[WC] scandium vanadium oxide (ScVO4) [Cmcm, #63]: computed band gap = 3.03 eV; vs experiment: ScVO4 (I41/amd): optical gap = 3.49 eV (77 K, lowest band of the luminescence excitation spectrum)
[HSE06] AuOCl [R-3, #148], neutral O-site vacancy, relative to the pure elements, supercell of 36 atoms: defect formation energy = 1.61 eV